{"formula": "B2Fe5Nb2Si", "sg": "#127", "xc": "r²SCAN", "cell volume per atom [Å³ per atom]": 10.5}
{"formula": "Ba5PdSr", "sg": "#71", "xc": "r²SCAN", "cell volume per atom [Å³ per atom]": 57.2}
{"formula": "CHF2KO4S2", "sg": "#14", "experiment": "volume 14.41 Å³/atom (294 K, diffraction)", "xc": "r2SCAN+rVV10", "cell volume per atom [Å³ per atom]": 13.5}
{"formula": "Ba4CoCu7O24Sr4", "sg": "#8", "xc": "r²SCAN", "cell volume per atom [Å³ per atom]": 11.8}
{"formula": "InRuY2", "sg": "#123", "xc": "r²SCAN", "cell volume per atom [Å³ per atom]": 23.2}
{"formula": "Li2BaGeS4", "sg": "I-42m", "xc": "r²SCAN", "cell volume per atom [Å³ per atom]": 22.6}
{"formula": "Hg2LiN2O6", "sg": "#12", "xc": "r²SCAN", "cell volume per atom [Å³ per atom]": 14.0}
{"formula": "AlCr5Nb6", "sg": "#71", "xc": "r²SCAN", "cell volume per atom [Å³ per atom]": 15.1}